[revPBE] monoclinic GaIn₃P₂As₂ [Cm, #8] (remark: doubtful: it includes the strain energy of another functional's geometry): formation energy from the elements = -0.28 eV atom⁻¹
[DFT (LDA)] monoclinic Al₂GaInSb₄ [Cm, #8], +1% uniaxial strain along [001]: theoretical direct band gap = 0.218 eV
[SevenNet-l3i5 (machine-learned potential)] orthorhombic AlNbO₄ (aluminum orthoniobate) [Cmmm, #65], +2% uniaxial strain along [001]: lowest optical phonon frequency at Γ (imaginary shown as negative) = -126.4 cm⁻¹
[DFT (LDA)] Sn [Pm-3m]: mean Fermi speed = 13.53 10⁵ m/s
[LAK] fcc columbium: DOS within ~0.2 eV of E_F = 1.329 states/eV per atom, mean Fermi speed = 5.023 10⁵ m/s
[PET-MAD-S 1.6 (machine-learned potential)] Li5Bi [R32]: volume per atom = 19.6 Å^3/atom
[GFN1-xTB (tight binding)] orthorhombic Al₃PAs₂ [Imm2, #44], at 1.5 GPa: lowest optical phonon frequency at Γ (imaginary shown as negative) = 63.95 cm⁻¹
[DFT (LDA)] Sn3Ge4Si3 [Cm], -2% biaxial strain in the (001) plane: DOS within ~0.2 eV of E_F = 0.083 states/eV per atom, ΔE vs. the undeformed cell = 8.542 meV per atom, mean in-plane stress σ_∥ (positive = tensile) = -2.737 GPa
[DFT-PBEsol] orthorhombic ZrTi₃Si₄ [Pmmm, #47]: DOS within ~0.2 eV of E_F = 0.569 states/eV per atom
[DFT-PBE] monoclinic AlSc₃O₆ [Cm, #8]: m_e* = 1.63 m_0
[DFT-PBEsol] Ge2Si3 [C2/m], +2.4% biaxial strain in the (001) plane: mean in-plane stress σ_∥ (positive = tensile) = 3.595 GPa
[MACE-MPA-0 (machine-learned potential)] ZrTaGe2 [P4/mmm]: bulk modulus B = 134 GPa
[DFT-PBEsol] orthorhombic PdPtNb₂Si₂ [Pmn2₁, #31], +3% biaxial strain in the (001) plane: longest Nb–neighbour distance in the first coordination sphere = 3.517 Å, strain component in the direction normal to (001) = -2.330 %
[PBE+U] orthorhombic Mn₂NaF₇ [Cmmm, #65]: volume per atom = 14.1 Å^3/atom
[DFT-PBE] tetragonal CdAu₂GeSe₄ [I-42m, #121]: ρ_calc = 6.869 g/cm3, mean nearest-neighbour distance = 2.530 Å, lattice parameter a = 6.016 Å, cell length c = 11.95 Å, average nearest-neighbor distance at the 4-coordinate Au site = 2.615 Å
[DFT-PBEsol] BiFeO3 [R3m]: volume per atom = 11.8 Å^3/atom; vs measured: BiFeO3 (R3c): volume = 12.47 Å³/atom (295 K, diffraction)
[DFT-PBEsol] tetragonal GaAl [P4/mmm, #123], at 6 GPa (remark: doubtful): DOS within ~0.2 eV of E_F = 0.362 states/eV per atom
[DFT-r2SCAN] tetragonal LuSiGeNbO₈ [I-4m2, #119]: volume per atom = 11.3 Å^3/atom
[rVV10] trigonal Mo₂NbSn₂S₁₀ [P-3m1, #164]: DOS within ~0.4 eV of E_F = 0.422 states/eV per atom
[DFT-PBE] CsYO2 [P4mm] (remark: doubtful: it relaxed to a cell whose proportions differ from the given one's by over 8%): volume per atom = 23.8 Å^3/atom
[DFT-r2SCAN] NiAs-type CrTe [P63/mmc] (remark: not the ground state): net spin moment = 0.00 Bohr magnetons per atom; vs measured: saturation moment per atom = 1.25 μB (0 K)
[DFT-r2SCAN] PtP2 [C2/c], on the lattice of NiP2: mean nearest-neighbour distance = 2.148 Å, average nearest-neighbor distance at the 4-coordinate Pt site = 2.227 Å
[DFT-PBEsol] trigonal Rh₃Mo₂ [P-3m1, #164], at 20 GPa: volume per atom = 13.5 Å^3/atom
[DFT-r2SCAN] LiBiO3 [R-3c]: formation energy from the elements = -1.35 eV atom⁻¹